| Compound | Space group | System | measured | Method | Remark | Result |
|---|---|---|---|---|---|---|
| monoclinic Ca1 F6 Li1 Ni1 | No. 15 | - | - | r²SCAN | - | avg. E_bind of Li in the lattice 5.59 eV/atom; ΔV/V_0 on Li insertion (V_0 = volume of the Li-free host) 1.8 %; average potential vs. Li metal for complete Li removal 5.59 V; ΔE vs. competing phases (all Li extracted) 7 meV atom⁻¹; energy above hull after full Li removal 7 meV atom⁻¹ |
| orthorhombic Be2 Cl5 I2 Mo1 | No. 28 | - | - | r2SCAN+U | - | density 2.91 g/cm³; energy above the lowest-energy combination of other phases 38 meV atom⁻¹ |
| monoclinic F11 Mg1 Na1 Zr2 | No. 8 | - | - | r²SCAN | - | atomic volume 14.0 Å³ per atom |
| tetragonal Gd1 Ru4 Si3 V1 | No. 129 | - | - | r²SCAN | - | largest atomic magnetic moment 7.06 μ_B; magnetic polarization J 0.00 T; modulus of the electron spin polarization P(E_F) 0.0 %; ferromagnetic stabilization energy relative to the lowest competing magnetic order -1 meV per magnetic atom |
| CsClF2 | I4/mcm | - | - | HSE06 | - | calculated E_g 5.38 eV |
| hexagonal B4 Os1 W1 | No. 187 | - | - | PBE | - | density 12.38 g/cm³; energy above the lowest-energy combination of other phases 1 meV atom⁻¹; cohesive energy of the solid 7.26 eV/atom; total density of states (TDOS) at E_F 0.30 per eV per atom |
| LiLuPb | F-43m | - | - | r²SCAN | - | density 9.31 g/cm³; energy above the lowest-energy combination of other phases 234 meV atom⁻¹; cohesive energy of the solid 3.24 eV/atom; total density of states (TDOS) at E_F 0.12 per eV per atom |
| trigonal Cr2N (dichromium nitride) | No. 162 | - | - | r²SCAN | - | largest atomic magnetic moment 2.14 μ_B; magnetic polarization J 0.00 T; modulus of the electron spin polarization P(E_F) 0.0 %; ferromagnetic stabilization energy relative to the lowest competing magnetic order -169 meV per magnetic atom |
| monoclinic Na2 Ni1 O6 Rh1 | No. 15 | - | - | r2SCAN+U | - | largest atomic magnetic moment 0.99 μ_B; magnetic polarization J 0.00 T; ferromagnetic stabilization energy relative to the lowest competing magnetic order -30.5 meV per magnetic atom |
| tetragonal K2 Li1 P1 S4 | No. 111 | - | - | HSE06 | - | atomic volume 44.0 Å³ per atom |
| orthorhombic Cr2 Hg1 S1 Se3 | No. 44 | - | - | r²SCAN | - | largest atomic magnetic moment 2.88 μ_B; magnetic polarization J 0.46 T |
| Pb2ZnF6 | Fmm2 | - | - | r2SCAN with spin-orbit coupling | - | valence-band-edge spin splitting calculated with r²SCAN 0.000 meV; α_R (VBM, r2SCAN) 0.03 eV Å; CBM spin splitting (r2SCAN) 192 meV; valley splitting Δ_v of the valence band edge at the r²SCAN level 0.000 meV |
| trigonal F6 Mn1 Pd2 | No. 162 | - | - | HSE06 | - | largest atomic magnetic moment 4.26 μ_B; magnetic polarization J 0.10 T; ferromagnetic stabilization energy relative to the lowest competing magnetic order -69 meV per magnetic atom |
| β-hafnium nitride chloride | - | (0001) slab | - | r2SCAN+D4 | - | γ_surf 0.09 J m-2 |
| rhombohedral Bi2 Ge1 Te4 | No. 166 | - | density = 7.512 g/cm³ (trigonal, X-ray density) | r2SCAN+rVV10 | - | density 7.31 g/cm³; cohesive energy of the solid 2.93 eV/atom |
| monoclinic Al5 Cr3 Mn4 O16 | No. 6 | - | - | r2SCAN+U | - | density 4.45 g/cm³; energy above the lowest-energy combination of other phases 37 meV atom⁻¹ |
| orthorhombic Cl3 H4 P1 | No. 36 | - | - | r2SCAN+D4 | - | atomic volume 16.3 Å³ per atom |
| RbNbO3 | I4/m | - | - | r²SCAN | - | density 2.80 g/cm³; energy above the lowest-energy combination of other phases 190 meV atom⁻¹; cohesive energy of the solid 5.68 eV/atom |
| cubic Au1 Ga1 Mg1 | No. 216 | - | - | r²SCAN | - | bulk modulus 80 GPa |
| RbMn2S4 | P2/m | - | - | PBE | - | largest atomic magnetic moment 2.43 μ_B; magnetic polarization J 0.37 T; modulus of the electron spin polarization P(E_F) 100 %; ferromagnetic stabilization energy relative to the lowest competing magnetic order -0.2 meV per magnetic atom |
| PbCdOCl2 | P21/c | - | - | r²SCAN | - | formation energy from the elements -1.39 eV/atom |
| monoclinic Cr3 O5 | No. 15 | - | - | r²SCAN | - | density 5.00 g/cm³; cohesive energy of the solid 5.42 eV/atom; total density of states (TDOS) at E_F 0.167 per eV per atom |
| tetragonal Au1 F9 Ni2 Rb3 | No. 123 | - | - | r2SCAN+U | - | atomic volume 15.1 Å³ per atom |
| tetragonal F1 Na2 O4 Re1 | No. 93 | - | - | PBE | - | atomic volume 30.4 Å³ per atom |
| CoO(OH) | Pnma | - | - | r2SCAN+rVV10 | - | formation energy from the elements -1.30 eV/atom |
| alpha-B2O3 | P3121 | - | formation enthalpy = -2.62 eV/atom (α, hexagonal, 298 K) | HSE06 | - | formation energy from the elements -2.47 eV/atom |
| rhombohedral Ag1 O2 | No. 166 | - | - | r²SCAN | - | density 6.01 g/cm³; energy above the lowest-energy combination of other phases 150 meV atom⁻¹; cohesive energy of the solid 2.81 eV/atom; total density of states (TDOS) at E_F 0.47 per eV per atom |
| orthorhombic Ga1 Rb1 Sn1 Te4 | No. 40 | - | - | r2SCAN+rVV10 | - | density 4.80 g/cm³; energy above the lowest-energy combination of other phases 9 meV atom⁻¹; cohesive energy of the solid 3.04 eV/atom |
| monoclinic Cs1 Ni1 O2 | No. 15 | - | - | HSE06 | - | E_g (HSE06) 2.95 eV |
| rhombohedral As3 Rb1 Zn4 | No. 166 | - | - | r2SCAN+rVV10 | - | rigidity modulus 30 GPa; Young's modulus (Y) 75 GPa |
| Ag2HgSnSe4 | I-4 | - | Ag2HgSnSe4 (Pmn21): volume = 27.13 Å³/atom (diffraction) | r2SCAN+rVV10 | - | atomic volume 27.7 Å³ per atom |
| trigonal Ac2 As1 Rb1 S2 | No. 164 | - | - | r2SCAN+rVV10 | the crystal is unstable | reaction energy for loss of solid sulfur 3.71 eV per S atom |